DFT results

Q: What does BEEF-vdW give for CuAgS6 (#12) (remark: doubtful: it includes the strain energy of another functional's geometry)?
A: The formation energy is -0.02 eV per atom.

Task: estimate the DFT-PBEsol result for Ga4RhRu5Mn2 (#8) (+1% equibiaxial strain in (010)) (remark: not the ground state).
Answer: net magnetic moment μ 0.43 μ_B/atom

Task: estimate the MACE-MPA-0 (machine-learned potential) result for TlNi3Y2Ge4 (#115).
Answer: minimum optical phonon frequency ω_min at the Γ point (imaginary modes negative) 14.57 cm⁻¹

Task: estimate the HSE06+D3(BJ) result for C7H3ClN2O2 (#2) (at a pressure of 6 GPa).
Answer: cell volume per atom 9.7 A^3/atom
In experiments on C7H3ClN2O2 (P-1) at ambient pressure, the volume is 12.91 Å³/atom (294 K, diffraction).

Task: estimate the DFT-r2SCAN result for AlCoRhMn (#215).
Answer: near-Fermi-level density of states (DOS, window half-width ≈ 0.4 eV) 0.586 states/eV per atom, spin polarisation of the electronic states near the Fermi level 8.46 %, isotropic shear modulus μ (Hill approximation) 96.83 GPa, Hill Young's modulus EH 243.0 GPa, highest Γ-point phonon frequency of the simulation cell 353.5 cm⁻¹ and highest spin magnetic moment among all atomic sites 3.754 μ_B

Q: What does v2-sregTM give for Ag2SnSbSe4 (P2/m) (-3.6% biaxial strain in the (001) plane)?
A: The computed energy band gap is 0.00 eV.

Task: estimate the DFT-HSE06 result for Hg4ZnMgS6 (#8) (in the MgZnHg4Se6 lattice).
Answer: average nearest-neighbor distance 2.554 Å and average nearest-neighbor distance at the 4-coordinate S site 2.626 Å

Task: estimate the DFT-r2SCAN result for AgPbSeF (P4/nmm) (-1% biaxial strain in the (001) plane).
Answer: cell volume per atom 20.1 A^3/atom

Task: estimate the DFT-PBEsol result for C3H9Br2IS (#15) (remark: doubtful).
Answer: directionally averaged hole effective mass (harmonic mean) 3.796 m_0

Q: What does HLE17 give for ordered Cs0.5Rb1.5PdH4 (#81) (at a pressure of 4 GPa)?
A: The computed energy band gap is 3.65 eV.

Q: What does SevenNet-0 (machine-learned potential) give for Fe3CoPt2 (C2/m) (remark: without LO-TO splitting)?
A: The maximum zone-center phonon frequency (no LO-TO splitting) is 224 cm⁻¹.

Task: estimate the SevenNet-0 (machine-learned potential) result for Li6PO5I (#216) (remark: without LO-TO splitting).
Answer: maximum zone-center phonon frequency (no LO-TO splitting) 970 cm⁻¹

Task: estimate the DFT-HSE06 result for ordered K2Na0.5Li0.5BP2 (#8) (at a pressure of 3 GPa).
Answer: computed minimum direct band gap 2.708 eV and median energy of optical excitations 5.253 eV

Task: estimate the DFT-HSE06 result for Mg3Y2O6 (R3m).
Answer: computed minimum direct band gap 3.688 eV

Q: What does r2SCAN0 give for SnGeS3 (#14)?
A: The computed minimum direct band gap is 3.284 eV.
Experiment gives it a band gap of 2.23 eV.

Task: estimate the DFT-PBEsol result for ZnAsP (#24).
Answer: formation energy -0.09 eV per atom

Task: estimate the DFT (LDA) result for ordered Mg0.5Zn0.5S0.875Se0.125 (#156).
Answer: directionally averaged hole effective mass (harmonic mean) 0.642 m_0

Task: estimate the Stillinger-Weber (force field) result for Zn5SeTe4 (Cm) (+3% uniaxial strain along [001], other dimensions held).
Answer: energy relative to the unstrained structure 7.598 meV/atom and uniaxial stress σ (positive in tension) 2.937 GPa

Task: estimate the DFT-HSE06 result for tetragonal perovskite HfSrO3 (ε = +1.5% along [110], all other strain components zero).
Answer: computed minimum direct band gap 5.607 eV, energy relative to the unstrained structure 2.672 meV/atom and uniaxial stress σ (positive in tension) 4.463 GPa
Experimentally, HfSrO3 (Pnma) has a band gap of 6.1 eV (film, spectroscopic ellipsometry).

Task: estimate the DFT-r2SCAN result for NbGe2 (#139) (+1.5% equibiaxial strain in (001)).
Answer: perpendicular strain ε⊥ along the (001) normal -0.636 %

Task: estimate the PET-OMat-S (machine-learned potential) result for AlCr6Si (#123).
Answer: bulk modulus K 151 GPa

Task: estimate the DFT-PBEsol result for SnGe5SeTe5 (#8).
Answer: formation energy -0.14 eV per atom

Q: What does DFT-PBEsol give for Rb2GeClBr3 (Immm)?
A: The computed minimum direct band gap is 1.068 eV.

Task: estimate the rMS-RPBEl result for Ba2Au3Sn4As (P-4m2).
Answer: formation energy -0.64 eV per atom